Computed values

hexagonal trisodium phosphide (space group P6<sub>3</sub>/mmc) by DFT (PBEsol) => average volume per atom 23.1 Å³ per atom [observed: volume = 23.32 Å³/atom (165 K, diffraction)]
monoclinic PbFe<sub>2</sub>I<sub>6</sub> (space group C2/m) by optB88-vdW => average volume per atom 35.8 Å³ per atom